Simulation summary

crystal	space group	method	remark	E_form [eV atom⁻¹]	measured
CrRh4CuGa2	P4/mmm	r2SCAN+rVV10	-	-0.49	-
CsRbHCl	R3m	HSE	-	-1.12	-
YCuGa5	P4/mmm	SevenNet-l3i5 (machine-learned potential)	-	-0.35	-
Ag1 Cu1 O10 Te4	P-1, #2	r2SCAN+D3(BJ)	-	-0.91	-
RaSnO3	Pm-3m	GGA-PBEsol	-	-2.21	-
As2 Cd1 Sr2	Cmc2₁, #36	PET-MAD-S 1.6 (machine-learned potential)	-	-1.15	-
Si2 Ta2 V1 Zr1	Cm, #8	r²SCAN	-	-0.54	-
Ga2 Mg1 N4 Si1	I-42m, #121	GGA-PBEsol	-	-0.90	-
As2 Cs1 K2 Rb1 Zn1	R3m, #160	GGA-PBEsol	-	-0.42	-
Al2 Pd1 Pt1	Fm-3m, #225	SevenNet-l3i5 (machine-learned potential)	-	-0.94	-
Cu2 Ti1	Fd-3m, #227	SevenNet-l3i5 (machine-learned potential)	-	-0.06	-
Hf2 N4 Ta1 Zr1	P3m1, #156	WC	doubtful: it includes the strain energy of another functional's geometry	-1.71	-
Al1 Cu2 Ga1 S2 Se2	P1, #1	LDA	-	-0.68	-
Pt1 V1	Pm-3m, #221	rSCAN	-	-0.38	-
N3 Ti4	I4/mmm, #139	r²SCAN	-	-1.74	-
Cd3HgSe3Te	Cm	AM05	-	-0.45	-
CrGa2O4	P-3m1	r²SCAN	doubtful: it includes the strain energy of another functional's geometry	-1.95	-
Co1 Ir7	Fm-3m, #225	PET-OMat-S (machine-learned potential)	-	0.02	-
Al2 Cu4 Nb1 Ti1	Pmm2, #25	r²SCAN	-	-0.14	-
Hf3Si5	P-62m	HSE	-	-0.44	-
Au1 Ta1	P4/mmm, #123	GGA-PBEsol	-	-0.08	-
Cu1 In2 Nb1	P4/mmm, #123	r2SCAN+SOC	-	-0.03	-
Al1 Au2 Ti1	Fm-3m, #225	LDA	-	-0.50	-
Cd2 Cu1 Ga1 Te4	I-42m, #121	optB88-vdW	-	-0.32	-
copper indium disulfide	R3m, #160	PET-OMat-S+D3(BJ) (machine-learned potential)	-	-0.49	CuInS2 (I-42d): formation enthalpy -221.7 kJ/mol
Ca2InPN4	Pmn21	r²SCAN	-	-0.86	-
PbFCl-type lanthanum fluoroselenide	P4/nmm, #129	RPA@r2SCAN	-	-3.20	-
SrThI6	R-3	PET-MAD-S 1.6 (machine-learned potential)	-	-1.81	-
P2 Sc1 Ta1	R-3m, #166	PET-OMAD-S (machine-learned potential)	-	-1.12	-
MgTi	P-6m2	optB88-vdW	-	0.06	-
Ti3Ir2NiAl3	P-62m	r2SCAN+rVV10	-	-0.85	-
La1 Zn3	P6₃/mmc, #194	HSE	doubtful: it includes the strain energy of another functional's geometry	-0.30	-